Simulation summary

Crystal, Space group, System, Functional, Remark, Result, experimental value
Pt2AgB, P21/m, "Zn substituting for Ag, 1 in 8", r²SCAN, -, a-axis length 2.871 angstrom; lattice parameter b 5.587 angstrom; c lattice constant 7.007 angstrom; avg. dopant–NN distance (13 neighbors) 2.895 angstrom; relative change in volume per atom -0.756 %, -
YGe2NbO8, I-4m2, "Fe substituting for Ge (site 1 of 2), 1 in 6", r²SCAN, -, a-axis length 6.792 angstrom; c lattice constant 6.228 angstrom; avg. dopant–NN distance (4 neighbors) 1.786 angstrom; relative change in volume per atom 0.325 %, -
In4NP3, Amm2, "C substituting for N, 1 in 4", r²SCAN, -, a-axis length 3.985 angstrom; lattice parameter b 8.083 angstrom; c lattice constant 11.42 angstrom; avg. dopant–NN distance (4 neighbors) 2.251 angstrom; relative change in volume per atom 0.091 %, -
SrPd2Al, "R-3m, No. 166", "La-for-Sr substitution, 1 out of 8", r²SCAN, -, a-axis length 4.348 angstrom; c lattice constant 16.05 angstrom; avg. dopant–NN distance (14 neighbors) 3.412 angstrom; relative change in volume per atom -0.989 %, -
Mg2Cd3S3Te2, "Cm, No. 8", "Bi-for-S substitution (site 2 of 3), 1 out of 9", r²SCAN, -, a-axis length 7.479 angstrom; lattice parameter b 4.318 angstrom; c lattice constant 18.08 angstrom; avg. dopant–NN distance (4 neighbors) 2.811 angstrom; relative change in volume per atom 2.518 %, -
B2 CoGa, "Pm-3m, No. 221", "Ta-for-Co substitution, 1 out of 16", r²SCAN, doubtful, a-axis length 2.887 angstrom; avg. dopant–NN distance (8 neighbors) 2.637 angstrom, -
PbSnS2, "C2/m, No. 12", -, r²SCAN, -, a-axis length 7.221 angstrom; lattice parameter b 4.170 angstrom; c lattice constant 7.223 angstrom; density 6.317 g/cm3; nearest-neighbor distance averaged over all atoms 2.932 angstrom; β angle of the conventional unit cell 109.5 degrees, "PbSnS2 (teallite, Pnma): density 6.36 g/cm³ (measured specific gravity)"
Mg2Ti4CN, P-3m1, "P substituting for C, 1 in 4", r²SCAN, -, a-axis length 3.117 angstrom; c lattice constant 14.71 angstrom; avg. dopant–NN distance (6 neighbors) 2.299 angstrom; relative change in volume per atom 2.913 %, -
Mn2CoZn, "P4mm, No. 99", -, GGA-PBEsol, doubtful, a-axis length 2.837 angstrom; c lattice constant 5.659 angstrom; density 8.538 g/cm3; nearest-neighbor distance averaged over all atoms 2.417 angstrom; shortest interatomic contact 2.394 angstrom, -
W3S2, "I4/mmm, No. 139", -, r2SCAN+rVV10, -, a-axis length 2.918 angstrom; c lattice constant 19.46 angstrom; density 12.34 g/cm3; nearest-neighbor distance averaged over all atoms 2.537 angstrom; average bond length from S to its 4 closest atoms 2.446 angstrom, -
CuAl7, "P4/mmm, No. 123", -, r²SCAN, -, a-axis length 3.960 angstrom; c lattice constant 7.794 angstrom, -
HfZr5AlSb2, "Amm2, No. 38", -, r²SCAN, -, a-axis length 3.988 angstrom; lattice parameter b 13.16 angstrom; c lattice constant 7.591 angstrom; density 7.545 g/cm3; nearest-neighbor distance averaged over all atoms 2.872 angstrom; average bond length from Al to its 6 closest atoms 2.717 angstrom, -
ZrPd2In, -, "(110)-oriented film, with a thickness of about 9 Å", GGA-PBEsol, -, a-axis length 4.619 angstrom; lattice parameter b 6.533 angstrom; nearest-neighbor distance averaged over all atoms 2.734 angstrom; thickness between the outermost atoms 7.041 angstrom, -
Sc3Zn4Si2, P31m, -, r²SCAN, -, a-axis length 6.465 angstrom; c lattice constant 4.080 angstrom, -
Zr5Ga3O, P63/mcm, "Pb substituting for Zr (17-fold site), 1 in 20", r²SCAN, -, a-axis length 8.090 angstrom; c lattice constant 5.738 angstrom; avg. dopant–NN distance (2 neighbors) 2.834 angstrom; relative change in volume per atom 1.047 %, -
HfGe, -, "(001)-oriented film, with a thickness of about 10 Å", GGA-PBEsol, -, a-axis length 3.717 angstrom; lattice parameter b 9.973 angstrom; nearest-neighbor distance averaged over all atoms 2.630 angstrom; thickness between the outermost atoms 7.993 angstrom, -
TiIr2Cu, "P4/mmm, No. 123", "Pd-for-Cu substitution, 1 out of 8", r²SCAN, -, a-axis length 3.910 angstrom; c lattice constant 3.606 angstrom; avg. dopant–NN distance (12 neighbors) 2.715 angstrom; relative change in volume per atom 0.676 %, -
hexagonal Laves phase GdOs2, -, -, GGA-PBEsol, -, a-axis length 5.257 angstrom; c lattice constant 8.867 angstrom, "a = 5.319, c = 8.838 Å (diffraction)"
Ba3Sn2O7, I4/mmm, "V substituting for Sn, 1 in 4", r²SCAN, -, a-axis length 4.121 angstrom; c lattice constant 21.36 angstrom; avg. dopant–NN distance (6 neighbors) 1.979 angstrom; relative change in volume per atom -2.227 %, -
Fe2Pd7, Fmmm, -, GGA-PBEsol, -, a-axis length 3.859 angstrom; lattice parameter b 11.28 angstrom; c lattice constant 11.61 angstrom, -
Ba2SiSSe3, "P21/m, No. 11", "P-for-Se substitution (site 1 of 2), 8.33% P doping", HSE, -, a-axis length 6.929 angstrom; lattice parameter b 7.056 angstrom; c lattice constant 9.127 angstrom; mean shortest interatomic distance from the doping site 2.232 angstrom; relative change in volume per atom -0.992 %, -
TaReSi, "P-62m, No. 189", -, r²SCAN, -, a-axis length 6.836 angstrom; c lattice constant 3.277 angstrom; density 14.85 g/cm3; nearest-neighbor distance averaged over all atoms 2.530 angstrom; shortest interatomic contact 2.419 angstrom, -
AuO, "C2/c, No. 15", -, r²SCAN, -, a-axis length 13.03 angstrom; lattice parameter b 3.833 angstrom; c lattice constant 5.606 angstrom; density 11.04 g/cm3; nearest-neighbor distance averaged over all atoms 2.019 angstrom; β angle of the conventional unit cell 113.7 degrees, -
MgHf2C, "R3m, No. 160", -, r²SCAN, -, a-axis length 3.278 angstrom; c lattice constant 23.51 angstrom, -